tetragonal CaLaRu2Sn2 (P4mm), +4.5% biaxial strain in the (001) plane by HSE (remark: without LO-TO splitting) => highest zone-center phonon frequency 201 cm⁻¹
tetragonal Sc2AlN3 (I4/mmm), at 4.5 GPa by r²SCAN (remark: without LO-TO splitting) => highest zone-center phonon frequency 754 cm⁻¹
cubic Zr2RuRh (Fm-3m) by r²SCAN (remark: without LO-TO splitting) => highest zone-center phonon frequency 207 cm⁻¹
ScAlN2 (R-3m), at 5 GPa by PET-OMAD-S (machine-learned potential) (remark: without LO-TO splitting) => highest zone-center phonon frequency 682 cm⁻¹
PtPb2 (Fm-3m) by GGA-PBEsol (remark: without LO-TO splitting) => highest zone-center phonon frequency 104 cm⁻¹
rhombohedral Ba2Cd3Ge (R-3m) by r²SCAN (remark: without LO-TO splitting) => highest zone-center phonon frequency 137 cm⁻¹
ZrS3 (P21/m) by rev-vdW-DF2 (remark: without LO-TO splitting) => highest zone-center phonon frequency 503 cm⁻¹ [expt.: highest zone-centre phonon 530 cm⁻¹ (Raman)]
tetragonal Ba4Se3Te (I4/mmm), +0.5% uniaxial strain along [110] by GGA-PBEsol (remark: without LO-TO splitting) => highest zone-center phonon frequency 132 cm⁻¹
monoclinic CdZn3S2Se2 (Pm) by GGA-PBEsol (remark: without LO-TO splitting) => highest zone-center phonon frequency 318 cm⁻¹
orthorhombic Cd2STe (Pmn2_1), at 1 GPa by PET-OMAD-S (machine-learned potential) (remark: without LO-TO splitting) => highest zone-center phonon frequency 278 cm⁻¹
SnGeBi2Se5 (R3m) by r²SCAN+rVV10 (remark: without LO-TO splitting) => highest zone-center phonon frequency 201 cm⁻¹
hexagonal TaIr3 (P6_3/mmc) by HSE (remark: without LO-TO splitting) => highest zone-center phonon frequency 217 cm⁻¹
Na2CsNbO4 (I-42m) by BLYP+D3(BJ) (remark: without LO-TO splitting) => highest zone-center phonon frequency 786 cm⁻¹
trigonal Mg2CdHgTe4 (P3m1), -2% biaxial strain in the (0001) plane by SevenNet-l3i5+D3(BJ) (machine-learned potential) (remark: without LO-TO splitting) => highest zone-center phonon frequency 252 cm⁻¹
Ni2B (C2/m) by GGA-PBEsol (remark: without LO-TO splitting) => highest zone-center phonon frequency 694 cm⁻¹
tetragonal Zr2TiCu (P4/mmm), +2% biaxial strain in the (100) plane by r²SCAN (remark: without LO-TO splitting) => highest zone-center phonon frequency 222 cm⁻¹